Simulation summary

cubic perovskite BaNbO3 (Pm-3m), -1% biaxial strain in the (110) plane by PBEsol → DOS within ~0.2 eV of E_F 0.239 states/eV per atom, strain energy 2.891 meV/atom, average in-plane normal stress (+ tensile, − compressive) -3.312 GPa
rhombohedral Zn₇Se₆Te (R3m) by mBEEF → m_e* 0.13 m0
hexagonal ScGa₂ (P6/mmm) by MACE-MPA-0 (machine-learned potential) → cell volume per atom 17.9 Å^3/atom; vs observed: ScGa2 (Imma): volume 18.06 Å³/atom (diffraction)
orthorhombic Ta₄CrMo (Amm2) by MACE-MPA-0 (machine-learned potential) (remark: without LO-TO splitting) → highest Γ-point phonon frequency 238 cm-1
C28H14O6 (P21/c), at 8 GPa by MVS → m_e* 1.64 m0
monoclinic Pd₃Cu₂In₂ (C2/m) by BEEF-vdW → cell volume per atom 16.4 Å^3/atom
LiInO2 (R-3m) by r²SCAN (remark: doubtful) → directionally averaged hole effective mass (harmonic mean) 1.797 m0
orthorhombic Mn₂FeGe₃ (Cmmm) by LDA → bulk modulus K 175 GPa
tetragonal Co₂Ag₃Al₃ (P4/mmm) by PBEsol → mass per unit volume 7.735 g cm⁻³, avg. NN distance r_NN 2.543 angstrom, lattice constant a 3.009 angstrom, length of lattice vector c 12.38 angstrom, mean Ag-site bond distance (CN = 14) 2.841 angstrom
monoclinic copper(II) oxide (C2/m) by r²SCAN → cell volume per atom 9.9 Å^3/atom; vs observed: CuO (C2/c): volume 10.13 Å³/atom (diffraction)
cubic HfRu₃C (Pm3̄m), -1.6% biaxial strain parallel to (110) by r²SCAN → DOS within ~0.2 eV of E_F 0.262 states/eV per atom, strain energy 12.71 meV/atom, average in-plane normal stress (+ tensile, − compressive) -9.618 GPa
body-centered cubic elemental silver, uniaxial [001] strain of +2.4% by r²SCAN → DOS within ~0.2 eV of E_F 0.269 states/eV per atom, average Fermi velocity 14.45 10⁵ m/s, axial stress under uniaxial loading (tensile positive) -1.231 GPa